Computed values

SCAN+rVV10 gives SrScPt₂Ga₂ intermetallic [P3̄m1, No. 164] a cell volume per atom of 20.1 A^3/atom.
AM05 predicts that niobium molybdenum oxide (Nb₂MoO₈) [Cmm2, No. 35] has a cell volume per atom of 13.9 A^3/atom.
PET-OMAD-S (machine-learned potential) predicts that gold rhodium sulfide (AuRhS₂) [R3̄m, No. 166] has a cell volume per atom of 18.5 A^3/atom.
HSEsol predicts that InCuSn intermetallic [F4̄3m, No. 216] has a cell volume per atom of 20.9 A^3/atom.
DFT (r2SCAN) gives Ba₂SrCaCu intermetallic [P4/mmm, No. 123] a cell volume per atom of 48.3 A^3/atom.
DFT (r2SCAN) gives KFePb2O6 [R3] (remark: not the ground state) a cell volume per atom of 14.7 A^3/atom.
In the lab, unstrained WAlO4 (C2/m) shows a volume of 9.78 Å³/atom (diffraction). MACE-MPA-0 (machine-learned potential) predicts that WAlO4 [Cmmm] (+1.2% biaxial strain in the (010) plane) (remark: doubtful: it relaxed to a cell whose proportions differ from the given one's by over 8%) has a cell volume per atom of 10.8 A^3/atom.
optPBE-vdW gives Sr2Cu3AgTe4 [C222] a cell volume per atom of 26.0 A^3/atom.
DFT (r2SCAN) predicts that Ti₂Al₃ intermetallic [P4/m, No. 83] has a cell volume per atom of 15.9 A^3/atom.
OFR2 predicts that magnesium lanthanum copper phosphide (MgLaCuP₂) [P3m1, No. 156] (-1.6% biaxial strain in the (11-20) plane) has a cell volume per atom of 19.7 A^3/atom.
DFT (r2SCAN) gives NaLi2BiBr6 [R-3] a cell volume per atom of 29.3 A^3/atom.
PET-OMAD-S (machine-learned potential) gives Ge₅Si₃ [R3m, No. 160] (-1.2% uniaxial strain along [11-20]) a cell volume per atom of 21.4 A^3/atom.
r2SCAN+D3(BJ)-ATM gives Ga3PAs2 [I-4m2] a cell volume per atom of 21.6 A^3/atom.
hybrid DFT (HSE06) gives PdNiAgIn₂ intermetallic [P3m1, No. 156] (at 8 GPa) a cell volume per atom of 17.1 A^3/atom.
DFT-LDA predicts that Ge₃Si₂C [P3m1, No. 156] (-1% biaxial strain in the (10-10) plane) has a cell volume per atom of 17.5 A^3/atom.
DFT (r2SCAN) gives MgNiO2 [I41/amd] (+1% biaxial strain in the (001) plane) (remark: not the ground state) a cell volume per atom of 9.3 A^3/atom.